Calculated properties

## Ru7Ge4 [Imm2]
MACE-MPA-0 (machine-learned potential) results
remark: without LO-TO splitting
highest zone-center phonon: 267 cm-1

## Mn3B4 [Immm], P = 8 GPa
PBEsol results
volume: 8 Å³/atom
expt.: Mn3B4 (Immm) at ambient pressure: volume 8.24 Å³/atom (diffraction)